Computed values

According to r2SCAN, In1 Rh2 U2 (P4/mbm, no. 127) has a plasma frequency of 1.71 eV, a root mean square (RMS) electron velocity on the Fermi surface of 1.62 ×10⁵ m/s, a figure of merit ρ0λ of 30.8 ×10⁻¹⁶ Ω m², a minimum plasma frequency of 1.62 eV, a maximum plasma frequency of 1.88 eV and a product of resistivity and electron mean free path along the most favourable axis of 24.7 ×10⁻¹⁶ Ω m². According to r2SCAN, Ba2 O6 Os1 Sc1 (Fm-3m, no. 225) has a mean Bader atomic volume of barium of 21.2 Å3, a mean Bader atomic volume of scandium of 8.3 Å3, a mean Bader atomic volume of osmium of 10.5 Å3 and a mean Bader atomic volume of oxygen of 12.4 Å3. At the r2SCAN level, Nd1 Pd1 Sb2 (P4/nmm, no. 129) shows a colour parameter L* of 72, a CIELAB a* of 8, a CIE 1976 b* coordinate of -2 and a CIELAB chroma of 8. According to r2SCAN+rVV10, Ir1 S3 Sn1 (P2_1/m, no. 11) has an elastic tensor component C46 of 2.8 GPa. According to r2SCAN, Ni1 Sb2 Sm1 (P4/nmm, no. 129) has a dip position in the reflection spectrum of 560 nm and a dip reflectivity R_dip of 41 %. At the r2SCAN level, Be12 Mn1 (I4/mmm, no. 139) shows an interband ε2 at 3 eV of 17 and an interband ε2 at 5 eV of 12. In the lab, GdAl3(BO3)4 (R32) shows an optical gap of 7.08 eV (UV transmission cut-off edge). At the HSE06 level, GdAl3(BO3)4 (R32) shows a calculated electronic band gap of 7.2 eV. At the r2SCAN+rVV10 level, recoil-free γ-ray resonance absorption by tin-119 in Se6 Sn4 Sr1 (P1, no. 1) shows a site-averaged isomer shift δIS (CaSnO3 or SnO2 reference) of 2.91 mm/s.